Simulation summary

Within MACE-MPA-0 (machine-learned potential), Ni3Cu3Sn2 (Pmm2) is found to have a mean atomic volume of 13.6 Å³ per atom.

Within PBEsol, TiLi2Al (Fm-3m) is found to have a mean atomic volume of 14.4 Å³ per atom.

Within revPBE, B2 AuZn (Pm-3m) is found to have a mean atomic volume of 16.6 Å³ per atom. As measured, AuZn (Pm-3m) has a volume of 16.23 Å³/atom (diffraction).

WO3 (Cmcm) (-2% uniaxial strain along [100]) was studied in MACE-MPA-0 (machine-learned potential), where its mean atomic volume equals 14.4 Å³ per atom. In the lab, unstrained WO3 (P21/c) shows a volume of 13.24 Å³/atom (diffraction).